crystal & space group & system & functional & remark & result & expt. \\
\hline
crystal of WS2 grown at anion share 0.95 and a temperature of 1100 °C, with niobium doping of 10^20.7 per cm³ & - & - & VASP (PBEsol) & - & base-10 logarithm of the hole concentration per cm³ 20.70; dopant supersaturation -0.194 eV & - \\
TlZnCl3 & P63/mmc & - & DD-r2SCANH with spin-orbit coupling & - & computed energy gap 5.5 eV & - \\
Li–O pair in Ga30In6N36 & - & - & VASP (HSE06 on PBE+U geometries) & - & energy of the defect level above the VB edge 0.8007 eV; capture barrier for holes 0.0273 eV; DLTS peak temperature Tm 322 K; electron capture coefficient (radiative) 0.108 10⁻¹³ cm³/s & - \\
KAuTe & P6_3/mmc, no. 194 & (11-20)-oriented surface & r2SCAN+rVV10 & - & surface energy 0.4 J m-2 & - \\
Cd in Cu at 490 °C and −0.8 GPa & - & - & PBEsol barriers and modes in the five-frequency model & positive pressure is hydrostatic tension & log base 10 of the solute diffusivity in square centimeters per second -15.03 & - \\
crystal of GaSb grown at anion share 0.91 and a temperature of 525 °C, with cadmium doping of 10^19 per cm³ & - & - & VASP (PBEsol) & - & base-10 logarithm of the hole concentration per cm³ 19.08; thermal ionisation energy of the acceptor 0.0115 eV; log₁₀ of the charge carried by compensating defects in e per cm³ 12.77; decimal logarithm of the solubility in atoms per cubic centimetre 20.33; dopant supersaturation -0.497 eV & - \\
Hf2N2ICl & P2_1/m, no. 11 & - & r2SCAN+D4 & - & formation energy from the elements -1.9 eV atom⁻¹ & - \\
ZnIn2S4 & P21/m & - & r2SCAN+rVV10 & - & atomic volume 23 Å³/atom & ZnIn2S4 (R3m): volume = 22.65 Å³/atom (diffraction) \\
crystal of CuBr grown at anion share 0.69 and a temperature of 350 °C, with lithium doping of 10^16 per cm³ & - & - & VASP (PBEsol with hybrid band edges) & - & base-10 logarithm of the hole concentration per cm³ 16.04; thermal ionisation energy of the acceptor 0.238 eV; dopant supersaturation -0.751 eV & - \\
B2 ScIr & Pm-3m & - & DFT-PBE & - & density 11.70 g/cm^3; energy relative to the most stable decomposition products -223 meV per atom; energy of cohesion 6.75 eV atom⁻¹; density of states at the Fermi energy 0.23 per eV per atom & - \\
(P, O)-codoped MoS2 (10^19.2 and 10^16.6 cm⁻³, respectively) grown at 1100 °C with anion share 0.55 under a hydrogen partial pressure of 10^−4 bar and post-annealed at 600 °C & - & - & our DFT code (r2SCAN) & hydrogen from H2 or its compound with the anion, whichever gives it the lower chemical potential; an upper limit & log₁₀ of the charge carried by compensating defects in e per cm³ 12 & - \\
Al3AsSe3 & Cm & - & HSE06+D3, of the electrons alone, at long wavelengths & - & index of refraction 2.473; double refraction 0.016 & - \\
LaRuGa & P4/nmm & (001) surface & RPBE & - & adsorption energy of intact N2 (RPBE) -0.11 eV & - \\
CsSn2 & P-3m1, no. 164 & (0001)-oriented surface & DFT-PBE & - & surface energy 0.2 J m-2 & - \\
Ce7N8Te2 & C2/m, no. 12 & (20-1)-oriented surface & r2SCAN+rVV10 & - & surface energy 0.9 J m-2 & - \\
ZnInAlSe4 & I-4, no. 82 & - & r2SCAN+rVV10 & - & formation energy from the elements -0.9 eV atom⁻¹ & - \\